First-principles data

We ran PBEsol on a (101)-oriented surface of tetragonal CrIr (#123) (film 10.7 angstroms in thickness) (remark: doubtful) and found that its net spin moment is 0.15 μ_B/atom.
We ran PBEsol on monoclinic TiTaO4 (#14) and found that its net spin moment is 0.12 μ_B/atom.
We ran r2SCAN on a (100)-oriented surface of orthorhombic Fe3Ni2 (#53) (film 6.0 angstroms in thickness) and found that its net spin moment is 1.99 μ_B/atom.
When Cd4FeOSe4 (I-4) is calculated with PBEsol, the net spin moment is 0.40 μ_B/atom.
We ran HSE06 on a (010)-cut slab of Pd5Ag (~12 Å thick, outermost Pd replaced by Ni) and found that its net spin moment is 0.41 μ_B/atom.
We ran LDA on a (110)-oriented surface of cubic TiRhCoSn (#216) (film 6.5 angstroms in thickness) (remark: not the ground state) and found that its net spin moment is 0.00 μ_B/atom.
We ran rVV10 on an atomically thin sheet of monoclinic VSn2S2Se4 (#8) (1L) and found that its net spin moment is 0.07 μ_B/atom.
We ran PBEsol on the (100) surface of ErTiGe (P4/nmm) (4.0 Å film) and found that its net spin moment is 1.17 μ_B/atom.
We ran r2SCAN on a (10-11)-oriented surface of rhombohedral Co2Al3 (#166) (film 7.1 angstroms in thickness) and found that its net spin moment is 0.54 μ_B/atom.
We ran PBEsol on a (11-20) film of BaRhTeO6 (about 8 Å thick (on the ordered crystal's own axes)) and found that its net spin moment is 0.11 μ_B/atom.
When a (110)-oriented surface of tetragonal MnRh2Al3 (#123) (film 8.3 angstroms in thickness) is calculated with PBEsol, the net spin moment is 0.42 μ_B/atom.
When Fe3PbGe2 (P6/mmm) is calculated with r2SCAN, the net spin moment is 1.05 μ_B/atom.
When rhombohedral IrPt3Ni3 (#148) is calculated with r2SCAN+rVV10, the net spin moment is 0.61 μ_B/atom.
When a (101)-oriented surface of tetragonal Mn2Co4Ga2C (#139) (film 8.4 angstroms in thickness) is calculated with PBEsol, the net spin moment is 0.91 μ_B/atom.
When a (110)-cut slab of CrIr4 (thickness ≈ 8 Å, indexed as {210} in the underlying cubic cell, Au substituted for the outermost Ir) is calculated with SCAN+rVV10, the net spin moment is 0.50 μ_B/atom.
When cubic Ti2CrIr (#225) is calculated with LAK (remark: doubtful), the net spin moment is 0.23 μ_B/atom.
When orthorhombic Y2Cr3FeCo2C2 (#69) is calculated with PBEsol (remark: not the ground state), the net spin moment is 0.49 μ_B/atom.
We ran LDA on trigonal CoAl5 (#164) and found that its net spin moment is 0.08 μ_B/atom.
We ran PBEsol on cubic YMn3Ga4O12 (#204) (remark: not the ground state) and found that its net spin moment is 0.60 μ_B/atom.
When a (010)-oriented surface of orthorhombic NbFeGe (#62) (film 9.5 angstroms in thickness) is calculated with HSE12s, the net spin moment is 0.91 μ_B/atom.
When a (010)-oriented surface of orthorhombic Cr2CoC (#62) (film 9.7 angstroms in thickness) is calculated with LDA, the net spin moment is 0.24 μ_B/atom.
When L12 FePd3 (Pm-3m) is calculated with vdW-DF-cx, the net spin moment is 1.07 μ_B/atom. Measurements on FePd3 (Pm-3m) find a saturation moment per atom of 1.1 μB (magnetic induction).
We ran r2SCAN+rVV10 on a (100)-oriented surface of tetragonal Na3CrO4 (#121) (film 7.5 angstroms in thickness) and found that its net spin moment is 0.12 μ_B/atom.
When a (110)-oriented surface of tetragonal IrNi3 (#123) (film 5.5 angstroms in thickness) is calculated with HSE06 (remark: doubtful: the cells may be in different spin or electronic states, so their differences needn't come from the stated change), the net spin moment is 1.00 μ_B/atom.